{"formula": "zinc-blende cadmium telluride", "case": "under uniaxial strain of +0.5% in the [001] direction", "xc": "Stillinger-Weber (force field)", "volume [Å³/atom]": 34.5, "expt.": "unstrained CdTe (F-43m): volume = 34.01 Å³/atom (diffraction)"}
{"formula": "hcp Fe", "sg": "P63/mmc", "xc": "LDA", "remark": "doubtful", "near-Fermi-level density of states (DOS, window half-width ≈ 0.2 eV) [states/eV per atom]": 1.246, "⟨v_F⟩ [10⁵ m/s]": 3.670}
{"formula": "Ge₂SiN₄", "sg": "I4̄2d", "xc": "GGA-PBEsol", "electron effective mass [m_e]": 0.31}
{"formula": "Sn₂CuAu", "sg": "P3̄m1", "case": "+3% strain along the [11̄00] axis, no transverse cell relaxation", "xc": "GGA-PBEsol", "near-Fermi-level density of states (DOS, window half-width ≈ 0.2 eV) [states/eV per atom]": 0.331, "E_strain [meV/atom]": 5.872, "uniaxial stress σ (positive in tension) [GPa]": 3.275}